Simulation summary

Experiment gives La2CuO4 (Cmce) an electronic permittivity of 6 (optical reflectance). r2SCAN+U with independent particles and r2SCAN+U's gap predicts that La2CuO4 (Cmce) has a spread of the absorption onset energy E_onset between polarisations of 0.95 eV, an ε∞ (IPA) of 5.44, an abs. coeff. (589 nm) of 4.52 per μm and a theoretical maximum solar cell efficiency for a film 30 nm thick of 8.1 %.

r2SCAN+rVV10 predicts that the (10-1) surface plane of monoclinic Zr2Se3 (#12) has a work function of 4.04 eV.

r2SCAN+rVV10 gives orthorhombic Ba2NiGa (#38) a heat of formation of -0.18 eV per atom.

r2SCAN+U gives monoclinic Cu5VO6(AsO4) (#14) an atomic volume of 11.5 A^3/atom.

r²SCAN gives perovskite strontium hafnium sulfide a m*_DOS,e of 1.03 m_e, a m*_DOS,h of 0.81 m_e, a minimum interband spacing to the next-higher band over near-edge electron states of 0.00 eV, an electron effective mass in the lightest direction of 0.35 m_e, an electron effective mass in the heaviest direction of 0.58 m_e and a splitting between the spin-up and spin-down conduction band minima of 0.00 eV.

Boltzmann equation in the hybrid HSE06 gives Zn2ScSbO6 (R3) (temperature: 300) an orientationally averaged κph at T = 300 K from the BTE with HSE06 force constants of 4.69 W m⁻¹ K⁻¹, a HSE06-BTE phonon thermal conductivity at 300 K, minimised over all directions of 4.56 W m⁻¹ K⁻¹, a κL anisotropy (max/min) at 300 K from the HSE06 phonon BTE of 1.04, a mean ratio of phonon linewidth to phonon frequency at 300 K from the Boltzmann equation with HSE06 force constants of 2.72 % and a coherence fraction κC/κL at 300 K (HSE06, BTE) of 9.45 %.

r2SCAN+rVV10 gives orthorhombic CdSiN2 (#33) an atomic volume of 11.8 A^3/atom.

r²SCAN gives BaMg2O3 (Cmc21) a shear modulus of 37 GPa and a modulus of elasticity in tension of 98 GPa.

r²SCAN gives Fe3Zn5 (P4/mmm) a heat of formation of 0.04 eV per atom.

r²SCAN gives Pr3SnN (Pm-3m) a color coordinate difference a* − b* of 5.4.

r²SCAN gives FeB2 (Pnma) a bulk modulus K of 327 GPa.

r²SCAN gives the (0001) surface of PbY3N2 (P63/mmc) a γ_surf of 1.59 J m-2.

r2SCAN, with HSE06's ε∞ predicts that monoclinic Sc2V3O8 (#5) has a highest zone-centre vibrational frequency including the LO shift of 818 1/cm.

HSE06, of the electrons alone, at long wavelengths gives rhombohedral CdAlBiTe (#160) a birefringence of 0.145 and a refractive index of 3.311.

r²SCAN predicts that cubic BaSrMo2O6 (#225) has a maximum local magnetic moment of 0.80 μB, a net magnetization of 0.00 T, a magnitude of the spin polarization at the Fermi level of 0.00 % and a magnetic energy difference ΔE = E_other − EFM (lowest-energy other order) of -111 meV per magnetic atom.

r²SCAN predicts that trigonal CrNiAs2 (#164) has a total magnetic moment per atom of 0.00 μ_B/atom.

Experimentally, As2SO6 (P21212) has a volume of 14.12 Å³/atom (diffraction). HSE06+D3 predicts that orthorhombic As2SO6 (#18) has an atomic volume of 14.0 A^3/atom.

Measurements on Cu2SiS3 (Cc) find a band gap of 2.56 eV (powder). r2SCANh predicts that monoclinic Cu2SiS3 has a calculated bandgap energy of 2.40 eV.

r2SCAN+U predicts that orthorhombic MgCrVO4 (#74) has a calculated bandgap energy of 1.19 eV.

r²SCAN gives the (011) surface of ZrTiPd (Amm2) a γ_surf of 1.79 J m-2.

r²SCAN gives LiSc5Cd6 (Immm) a r2SCAN λ⟨ω²⟩ with spin-orbit correction where applied of 93 meV² and an α²F-weighted log-average phonon energy from r2SCAN, including any correction for SOC of 11.7 meV.

DD-r2SCANH with spin-orbit coupling gives chalcopyrite copper indium sulfide an offset of the lowest direct gap above the band gap computed with DD-r²SCANH of 0.00 eV.

r²SCAN gives tetragonal Zr2CoCuSn2 (#122) a heat of formation of -0.53 eV per atom.

r²SCAN predicts that the (331) surface plane of γ-magnesium silver antimonide (remark: perhaps lowered by a distortion) has a γ_surf of 0.74 J m-2.